Compound; Space group; Theory; Volume per atom [Å³/atom]; lab value
AuRu2Y3; P4/mmm; r²SCAN; 20.7; -
C6H9N3O2; P212121; r2SCAN+rVV10; 8.4; volume 8.72 Å³/atom (5 K, diffraction)
ZnRh3Mo2; P4/mmm; r²SCAN; 14.1; -
ZnTa4GeC2; P-6m2; r²SCAN; 14.2; -